First-principles data

Crystal  Symmetry  Functional  Calculated Eg (direct) [eV]  experiment
BaAl2ZrO6  R32  DFT-LDA  3.101  -
MgZnO₂  #8  PBEsol+D3(BJ)  1.877  MgZnO2 (alloy, P63mc): band gap 4.5 eV (film)